Simulation summary

alpha-beryllium dihydride was studied in BLYP, where its calculated band-gap energy equals 6.29 eV.

Within r2SCANh, BaAl<sub>4</sub>Se<sub>7</sub> [Pc, #7] (after r2SCAN+rVV10 structural relaxation) is found to have a calculated band-gap energy of 3.48 eV.

Within an optimally tuned hybrid with spin-orbit coupling, monoclinic GaTe [C2/m] (on the r2SCAN+rVV10 structure) is found to have a calculated band-gap energy of 1.83 eV. As measured, it has a band gap of 1.65 eV (room-temperature photoluminescence peak).

Within DFT (LDA), 2H-tungsten(IV) selenide is found to have a calculated band-gap energy of 0.86 eV. In experiments on it, the band gap is 1.2 eV (layer-type).